SrLaNaSTe2 in Cmcm
functional: r²SCAN
computed band-gap energy: 1.52 eV

Mn2PtIn3 in P4/mmm
functional: PBEsol+DMFT
computed band-gap energy: 0.00 eV

BiNbO4 in C2/c, +1.5% biaxial strain in the (010) plane
functional: r²SCAN
computed band-gap energy: 3.00 eV
measured: BiNbO4 (Pnna): optical gap = 3.08 eV (at an unstated temperature, by diffuse reflectance, on a polycrystal)

Pb6S2SeTe3 in Pmmm
functional: r2SCAN+rVV10
computed band-gap energy: 0.23 eV

Sn3Pt2S10 in P-3m1
functional: BEEF-vdW
computed band-gap energy: 0.51 eV

C16H4F6P2Se2 in P-1
functional: HSE06+D3(BJ)
computed band-gap energy: 2.01 eV

BaMgAl3 in I-4m2
functional: HSE06
computed band-gap energy: 0.00 eV

CaYFe2O5 in P4/mmm, at the lattice parameters of BaYFe2O5
functional: PBEsol+DMFT
computed band-gap energy: 0.00 eV

cubic Laves phase YCo2
functional: optPBE-vdW
remark: doubtful: the cell isn't fully relaxed
computed band-gap energy: 0.00 eV
measured: band gap = 0 eV (a metal, no gap)

NbAu7 in Fm-3m
functional: PBEsol
computed band-gap energy: 0.00 eV

Cs3NbO2S2 in Imm2
functional: DSH
computed band-gap energy: 5.51 eV

Hf2FeIr3 in Cmmm, +0.75% uniaxial strain along [001]
functional: PBEsol
computed band-gap energy: 0.00 eV

Sr2ZnPSb in Cmc21, 4 GPa
functional: r²SCAN
computed band-gap energy: 0.43 eV

MnGe2O5 in P-1
functional: evGW0@r2SCAN
remark: not the ground state
computed band-gap energy: 3.48 eV

HfZrTi2Se2Te6 in Pm
functional: HSE06
computed band-gap energy: 0.00 eV

tungsten(VI) oxide (WO3) in P4/nmm, under +4.5% shear between [100] and [001]
functional: vdW-DF3-opt2
computed band-gap energy: 0.60 eV
measured: unstrained WO3 (phase not stated): band gap = 2.7 eV (indirect, approximate)

Hf2Ni2Au in P4/mbm, -3% biaxial strain in the (100) plane
functional: PBEsol+DMFT
computed band-gap energy: 0.00 eV

SrAg2C2O6 in P-3
functional: DD-r2SCANH
computed band-gap energy: 5.55 eV

Ba2AuN in Cmcm
functional: vdW-DF3-opt2
computed band-gap energy: 0.00 eV

Ti2GaN in P63/mmc, +2.25% uniaxial strain along [0001]
functional: HSE06
computed band-gap energy: 0.00 eV

CrCo2PdN in P4/mmm
functional: HSE03
computed band-gap energy: 0.00 eV

Hf4GaO8 in F-43m, -1.5% isotropic strain within the (001) plane
functional: PBEsol
computed band-gap energy: 0.00 eV

Ti3Pd5 in P4/mmm, +2.4% uniaxial strain along [100], other dimensions held
functional: AM05
computed band-gap energy: 0.00 eV

AsTlF6 in R-3
functional: HSE06
computed band-gap energy: 2.12 eV

CaH2Se2 in P-3m1
functional: HSE06
computed band-gap energy: 3.95 eV

C28Cl14O6 in P21/c
functional: HSEsol
computed band-gap energy: 1.28 eV

lithium cyanide (LiCN) in Pnma, under +3.6% shear between [001] and [010]
functional: WC
computed band-gap energy: 5.70 eV

NbCo2 in P63/mmc, -4.5% isotropic strain within the (10-10) plane
functional: r²SCAN
computed band-gap energy: 0.00 eV
measured: unstrained NbCo2 (MgCu2 type, Fd-3m): band gap = 0 eV (a metal, no gap)

IrNi5 in C2/m, +0.8% uniaxial strain along [001]
functional: r²SCAN
computed band-gap energy: 0.00 eV

Pt3Ni2CuAl6 in Cmmm, -2.25% isotropic strain within the (001) plane
functional: PBEsol
computed band-gap energy: 0.00 eV

Ga3BN3P in Cm, 3 GPa
functional: PBEsol
computed band-gap energy: 0.00 eV

rocksalt potassium bromide, ε_[111] = +3%, uniaxial
functional: evGW0@r2SCAN
computed band-gap energy: 7.68 eV
measured: unstrained KBr (Fm-3m): band gap = 7.4 eV